Calculated properties

Formula  Symmetry  Case  Theory  Remark  Result  lab value
rhenium tungsten titanium telluride (Re₂WTiTe₈)  Pm, #6  at p = 1.5 GPa  r2SCAN+rVV10  -  calculated band gap 0.00 eV  -
MnS  I-4m2  +1% biaxial strain in the (001) plane  PBE  -  strain normal to the (001) plane -1.282 %  -
potassium magnesium antimonide (KMgSb)  P4/nmm, #129  at the lattice parameters of KMgBi  RPBE  -  elastic constant C33 15.25 GPa; elastic constant C44 10.14 GPa; Poisson's ratio (Hill average) 0.168; longitudinal speed of sound in a polycrystal 3.148 km/s; transverse speed of sound in a polycrystal 1.988 km/s; elastic Debye temperature 196.4 K  -
tungsten disulphide  P6₃/mmc, #194  uniaxial strain ∥ [1-100]: -1.5%  PBE+D3(BJ)  -  mean transverse strain 0.255 %  -
vanadium titanium niobium oxide (VTiNbO₆)  Cm, #8  -  revPBE  doubtful: it includes the strain energy of another functional's geometry  formation energy -2.49 eV per atom  -
MgSnBr6  -  sheet  PBE  -  ionization potential 7.32 eV  -
8H-SiC  P63mc  +0.8% biaxial strain in the (0001) plane  Tersoff (force field)  -  energy relative to the unstrained cell 2.290 meV/atom; mean in-plane stress, positive in tension 4.629 GPa  -
manganese silver fluoride (Mn₂AgF₆)  P321, #150  -  r²SCAN  -  net magnetic moment 1.00 μB per atom  -
Pd₂GeSi  P2₁/m, #11  uniaxial strain ∥ [010]: +0.75%  PBE  -  longest distance from Pd to its first shell of neighbours 3.118 Å  -
tetragonal PTO  P4mm, #99  +3.6% biaxial (100) strain at constant perpendicular cell length  PBEsol  -  mean distance to the nearest neighbour 1.998 Å; shortest distance from Ti to its first shell of neighbours 1.746 Å; longest distance from Ti to its first shell of neighbours 2.043 Å  -
Al₂NP  P3m1, #156  -  LDA  -  shear modulus (Hill average) 58.26 GPa; Young's modulus (Hill average) 150.9 GPa; elastic constant C11 195.9 GPa; elastic constant C12 83.24 GPa; elastic constant C13 72.92 GPa; elastic constant C33 262.3 GPa  -
SnMg₂SiN₄  I-4, #82  -  PET-OMat-S+D3(BJ) (machine-learned potential)  -  elastic constant C44 120.3 GPa  -
PdPt₃Ge₂Si₂  Pm, #6  [100] axis strained by +1.6%, remaining dimensions unchanged  PBEsol  -  calculated band gap 0.00 eV  -
Nb2C  P-3m1  -  AM05  -  density of states within about 0.2 eV of the Fermi level 0.468 states/eV per atom; mean Fermi velocity 2.971 10⁵ m/s  -
GaIn₄AlTe₃Se₃  -  two-dimensional structure, under an in-plane biaxial strain of -0.75%  PBE  -  mean electron effective mass 0.15 electron masses  -
anatase TiO2  I41/amd  +1.2% uniaxial strain along [001]  GFN1-xTB (tight binding)  -  volume 10.2 Å³ per atom  unstrained TiO2 (I41/amd): volume = 11.36 Å³/atom (diffraction)